Computed values

Within r²SCAN+rVV10, perovskite CaCsH3 (space group Pm-3m, #221) is found to have a shear modulus μ of 22 GPa and a modulus of elasticity in tension of 51 GPa.
a (0001)-oriented hexagonal Ni5CoGe3 surface (space group P6_3/mcm, #193) was studied in r2SCAN, where its surface energy equals 1.5 J/m².
rhombohedral Al5Ni2Co2Mn (space group R-3m, #166) was studied in r2SCAN, where its E_f equals -0.5 eV per atom.
Within r²SCAN+rVV10, neutral v_Er in orthorhombic RhEr2Si2B (space group Fddd, #70) (erbium-rich environment) is found to have a defect formation energy of 4.5 eV.
LiTa(BO3)2 (space group R-3) was studied in HSE06, where its net magnetization equals 0.0 μ_B/atom.
Within HSE06, hexagonal Al2SrLiN3 (space group P6_3/mmc, #194) is found to have a calculated minimum direct energy gap of 2.00 eV.
monoclinic AlO2H (space group C2/m, #12) was studied in r2SCAN, where its weighted surface energy of the Wulff shape equals 0.67 J/m², its Wulff area fraction of the main facet family equals 46 %, its flatness of the equilibrium crystal shape equals 1.54, its elongation of the equilibrium morphology equals 2.25, its sphericity of the Wulff shape equals 0.78 and its 5 nm particle formation energy equals -2.405 eV per atom. As measured, AlO2H (boehmite, Cmcm) has a mean surface energy of 0.5 J/m².
K2Se2 (space group P-62m) was studied in r²SCAN+rVV10, where its K_0 equals 19 GPa.
Within r2SCAN, trigonal Sc3La3Sr3Ge2SiO18 (space group P3, #143) is found to have a density of 5.93 g/cm³, a signed distance to the hull of all other phases (positive above) of 44 meV per atom and an E_coh of 6.38 eV per atom.
Within PBEsol, tetragonal RuSrSi (space group P4/nmm, #129) is found to have a shear modulus μ of 30 GPa and a modulus of elasticity in tension of 70 GPa.
Cs2As6Te (space group Cm) was studied in r²SCAN+rVV10, where its calculated minimum direct energy gap equals 1.53 eV.
cubic PdRuAs6 (space group Pn-3, #201) was studied in r²SCAN+rVV10, where its E_f equals -0.3 eV per atom.
Mg8TiMo15O32 (space group C2/m) was studied in r²SCAN+U, where its net magnetization equals 0.0 μ_B/atom.
Within a hybrid's calculation of manganese's light (HSE06 ΔSCF on r²SCAN+U's structure, scaled to measurement), rhombohedral Pb8CdB6O18 (space group R-3, #148) is found to have a luminescence energy of divalent manganese of 1.82 eV.
Within r²SCAN+D4, trigonal HfSiTe (space group P-3m1, #164) is found to have a cell volume per atom of 23 Å³ per atom. As measured, HfSiTe (P4/nmm) has a volume of 21.84 Å³/atom (diffraction).
Within the study of adsorption in BEEF-vdW (on RPBE's structures), a (0001)-oriented trigonal Al3Ni4Si surface (space group P-3m1, #164) is found to have a σ(E_ads) of OH from the BEEF-vdW ensemble of 0.23 eV, a BEEF-vdW ensemble uncertainty in the Cl adsorption energy of 0.18 eV and a Bayesian error estimate (BEEF-vdW) for the difference in chlorine and OH adsorption energies of 0.07 eV.
Within HSE06, orthorhombic Sc2SrO4 (space group Cmcm, #63) is found to have a net magnetization of 0.0 μ_B/atom.
Within r2SCAN, Be24C9N4 (space group I4/m) is found to have a density of 2.50 g/cm³, a signed distance to the hull of all other phases (positive above) of 41 meV per atom and an E_coh of 5.32 eV per atom.
tetragonal SnIn2Rh (space group P4_2/mnm, #136) was studied in r²SCAN+rVV10, where its K_0 equals 88 GPa.
monoclinic Al9Gd6SiO23N (space group C2, #5) was studied in r2SCAN, where its density equals 5.99 g/cm³, its signed distance to the hull of all other phases (positive above) equals 16 meV per atom and its E_coh equals 6.69 eV per atom.
hexagonal Nb5Se8 (space group P6_3/mmc, #194) was studied in r²SCAN+rVV10, where its E_f equals -1.1 eV per atom.
Within r2SCAN, a (111)-oriented tetragonal CdAgBa3S3F3 surface (space group P-4m2, #115) is found to have a surface energy of 0.7 J/m².
Ba4PdSe3 (space group Pm-3m) was studied in r²SCAN+rVV10, where its cell volume per atom equals 35 Å³ per atom.
monoclinic La2TaO6H (space group P2_1/c, #14) was studied in HSE06, where its cell volume per atom equals 12 Å³ per atom.
Within r2SCAN, neutral v_Pt in monoclinic Pt3Co7 (space group C2/m, #12) is found to have a change in net magnetic moment per vacancy of -0.36 Bohr magnetons.
Within r²SCAN+rVV10, tetragonal ordered Cs0.5Na0.5SrRu3As3 (space group P4mm, #99) is found to have a cell volume per atom of 21 Å³ per atom.
PrNiGe2 (space group Cmcm) was studied in r2SCAN, where its E_f equals -0.8 eV per atom.
Within r2SCAN, orthorhombic TiSc2B5 (space group Cmcm, #63) is found to have a density of 3.91 g/cm³, an E_coh of 6.34 eV per atom and a DOS(E_F) of 0.312 per eV per atom.
hexagonal ordered Mg0.5Cd0.5Ti18Si8N9 (space group P-6m2, #187) was studied in r2SCAN, where its E_f equals -1.3 eV per atom.
hexagonal Re2B3 (space group P-6m2, #187) was studied in r2SCAN, where its net magnetization equals 0.0 μ_B/atom.
Within r2SCAN, Cs3Lu2Cl9 (space group R-3c) is found to have a density of 3.96 g/cm³, a signed distance to the hull of all other phases (positive above) of -12 meV per atom and an E_coh of 4.13 eV per atom.
paramelaconite (Cu4O3) was studied in HSE06, where its calculated minimum direct energy gap equals 2.50 eV. Measurements on Cu4O3 (paramelaconite, I41/amd) find a smallest direct gap of 1.37 eV (film, 300 K, UV-Vis-NIR transmission and reflectance).